Computed values

With DFT-PBEsol, we obtain for β-gallium mononitride (P = 10 GPa) a V/N of 10.8 A^3/atom. Measurements on GaN (P63mc) at ambient pressure find a volume of 11.52 Å³/atom (diffraction).
With DFT-PBEsol, we obtain for a sheet of Sn4Se4TeS3 a calculated lowest direct bandgap of 0.676 eV.